DFT results

| formula | symmetry | system | functional | remark | result | lab value |
|---|---|---|---|---|---|---|
| Co₂Ni | Cm, no. 8 | +3% uniaxial strain along [001], other dimensions held | DFT-PBEsol | - | net magnetization 1.3 μ_B/atom | - |
| Sn₆SiO₈ | P6₃mc, no. 186 | -2.4% biaxial strain in the (0001) plane | SevenNet-l3i5 (machine-learned potential) | - | average volume per atom 19 A^3/atom | unstrained Sn6SiO8 (P63mc): volume 18.77 Å³/atom (diffraction) |
| Al7PAs6 | R3m | +2.4% uniaxial strain along [0001] | DFT-PBE | - | unit-cell parameter a 4.010 Å; c 70.70 Å; theoretical density 3.386 g/cm^3; average nearest-neighbor distance 2.467 Å; d_min(As–first shell) 2.477 Å; distance from As to its farthest first-shell neighbor 2.515 Å | - |
| RuNi₂Pb | Fm3̄m, no. 225 | - | DFT-PBEsol | - | lowest optical-branch frequency at the BZ center (negative for an imaginary mode) 130.4 cm^-1 | - |
| Sr₂SnRuO₆ | I4/m, no. 87 | - | DFT (LDA) | - | net magnetization 0.2 μ_B/atom | - |
| Cu₂TlTe₂ | I4/mmm, no. 139 | -0.5% biaxial strain in the (001) plane | DFT (LDA) | - | electronic density of states near the Fermi level (within about 0.2 eV) 0.343 states/eV per atom | - |
| In₂GaSb₃ | Cc, no. 9 | -0.5% biaxial strain in the (010) plane | PET-OMat-S+D3(BJ) (machine-learned potential) | - | average volume per atom 33 A^3/atom | - |
| HgMgSeTe | R3m, no. 160 | - | HSE03 | - | theoretical lowest direct band-gap energy E_dir 0.511 eV | - |
| TaNbC₂ | P6̄m2, no. 187 | - | PW91 | - | electronic density of states near the Fermi level (within about 0.2 eV) 0.839 states/eV per atom; average v_F 3.279 10⁵ m/s | - |
| KBSi2O6 | P212121 | - | PET-OMat-S+D3(BJ) (machine-learned potential) | - | average volume per atom 12 A^3/atom | volume 12.23 Å³/atom (diffraction) |
| Mo₂SSe₃ | - | nanosheet, +3.2% uniaxial strain along a shortest lattice vector, other dimensions held | DFT-PBEsol | doubtful | valence band maximum below the vacuum level 5.4 eV | - |
| scacchite (MnCl₂) | - | on the lattice of CdCl2 | vdW-DF-C09 | - | lowest optical-branch frequency at the BZ center (negative for an imaginary mode) 141.9 cm^-1 | - |
| Mn₂PI | P3m1, no. 156 | - | DFT-PBE | not the ground state | electronic density of states near the Fermi level (within about 0.2 eV) 0.826 states/eV per atom; average v_F 2.301 10⁵ m/s; spin polarization around the Fermi energy -39.04 %; maximum spin magnetic moment on a single atom 3.821 μ_B | - |
| Ca₂TiPtO₆ | C2/m, no. 12 | - | MACE-MPA-0+D3(BJ) (machine-learned potential) | without LO-TO splitting | highest-frequency Γ mode without LO–TO splitting 732 cm^-1 | - |
| ZrTiSn₂S₈ | - | nanosheet, +3% biaxial strain in its plane | DFT-HSE06 | - | theoretical lowest direct band-gap energy E_dir 1.159 eV | - |
| Y3GaO6 | R3 | - | DFT-r2SCAN | doubtful: it includes the strain energy of another functional's geometry | E_f -3.4 eV atom⁻¹ | - |